Computed values

At the r2SCAN meta-GGA level, trigonal HfNZr (P3m1) shows a magnetisation of 0.051 T and a spin polarisation at Fermi level of -14 %.
At the r2SCAN meta-GGA level, orthorhombic CuF$_8$Li$_2$Zn (Cmmm) shows a magnetisation of 0.21 T and a spin polarisation at Fermi level of 26 %.
At the r2SCAN meta-GGA level, orthorhombic Ga$_3$Y$_4$Zn (Imm2) shows a magnetisation of 0.059 T and a spin polarisation at Fermi level of 33 %.
At the r2SCAN+U level, Ca2Co3O8 (P63mc) shows a magnetisation of 0.23 T.
According to r2SCAN+U, tetragonal CuGaMnO$_4$ (P4$_1$22) has a magnetisation of 0.48 T.
At the r2SCAN meta-GGA level, BaAgBe2Cl8 (R-3) shows a magnetisation of 0.043 T and a spin polarisation at Fermi level of -100 %.
At the r2SCAN+U level, CsMn4O8 (C2/m) shows a magnetisation of 0.28 T.
In the lab, SrCoO3 (cubic perovskite, Pm-3m) shows a saturation moment per atom of 0.5 μB. According to r2SCAN+U, rhombohedral strontium cobaltate (R$\bar{3}$m) has a magnetisation of 0.63 T and a spin polarisation at Fermi level of -9 %.
According to r2SCAN meta-GGA, orthorhombic NiPd$_2$ (Pnma) has a magnetisation of 0.46 T and a spin polarisation at Fermi level of -63 %.
At the r2SCAN meta-GGA level, orthorhombic In$_3$Y$_3$Zn$_2$ (Cmcm) shows a magnetisation of 0.056 T and a spin polarisation at Fermi level of 27 %.
According to r2SCAN+rVV10, tetragonal Ba$_4$Bi$_2$N (I4/mmm) has a magnetisation of 0.031 T and a spin polarisation at Fermi level of -24 %.
At the r2SCAN meta-GGA level, cubic Ti$_3$V (Fm$\bar{3}$m) shows a magnetisation of 0.044 T and a spin polarisation at Fermi level of -40 %.
According to r2SCAN meta-GGA, tetragonal BCCoZr (P4/nmm) has a magnetisation of 0.027 T and a spin polarisation at Fermi level of -28 %.
At the r2SCAN meta-GGA level, cubic AlCoSc$_4$ (F$\bar{4}$3m) shows a magnetisation of 0.031 T and a spin polarisation at Fermi level of 20 %.
According to r2SCAN+rVV10, Tl3HgNp3S8 (P-1) has a magnetisation of 0.28 T.
According to r2SCAN meta-GGA, tetragonal HfMnN$_2$ (I4$_1$/amd) has a magnetisation of 1.16 T and a spin polarisation at Fermi level of -6 %.
According to r2SCAN+U, Li8CoO6 (P63cm) has a magnetisation of 0.42 T.
According to r2SCAN meta-GGA, BaCu(CO3)F2 (Pbcm) has a magnetisation of 0.12 T.
At the r2SCAN+U level, cubic CoFe$_7$O$_{24}$Sr$_8$ (Pm$\bar{3}$m) shows a magnetisation of 0.79 T and a spin polarisation at Fermi level of 92 %.
According to r2SCAN meta-GGA, tetragonal MnSc$_4$Zn$_3$ (P4/mmm) has a magnetisation of 0.22 T and a spin polarisation at Fermi level of -27 %.
At the r2SCAN meta-GGA level, rhombohedral In$_2$La$_2$Ni$_{15}$ (R$\bar{3}$m) shows a magnetisation of 0.27 T and a spin polarisation at Fermi level of -44 %.
According to r2SCAN+U, NiPd2F9 (P321) has a magnetisation of 0.075 T.
According to r2SCAN meta-GGA, tetragonal NiRhSnTi (I$\bar{4}$m2) has a magnetisation of 0.20 T and a spin polarisation at Fermi level of -27 %.
At the r2SCAN+U level, rhombohedral CrFe$_3$O$_{24}$P$_6$Sb$_2$ (R3) shows a magnetisation of 0.050 T.